First-principles data

| Crystal | Space group | experiment | Functional | Result |
|---|---|---|---|---|
| bcc chromium metal | - | C44 100.8 GPa (bcc, single crystal, 298 K, adiabatic) | optB86b-vdW | elastic tensor component C$_{33}$ 479 GPa; elastic tensor component C$_{44}$ 100 GPa; elastic tensor component C$_{66}$ 100 GPa |
| BaV$_2$O$_5$(SeO$_3$) | No. 62 | band gap 2.13 eV (powder, UV-vis diffuse reflectance) | PBE0 | computed VBM–CBM gap 4.1 eV |
| Ba$_2$TbNbO$_6$ | No. 87 | a = 5.984, c = 8.482 Å (diffraction) | r2SCAN0 | a-axis length 5.946 Å; unit cell dimension c 8.472 Å |
| Ti2GaN | P63/mmc | - | r2SCAN+rVV10 | formation energy -1.4 eV per atom |
| ZnBr$_2$ (zinc dibromide) | No. 142 | a = 11.434, c = 21.8 Å | vdW-DF-cx | a-axis length 11.296 Å; unit cell dimension c 21.791 Å |
| GdPd$_3$ | No. 221 | formation enthalpy -319 kJ/mol (powder, direct synthesis calorimetry) | DFT (r2SCAN) | formation energy -0.8 eV per atom |
| sphalerite-type cuprous fluoride | - | - | r2SCAN+D4 | a-axis length 4.763 Å |
| SbSeI (antimony selenoiodide) | No. 62 | band gap 1.7 eV (single crystal, indirect) | LAK | computed VBM–CBM gap 1.8 eV |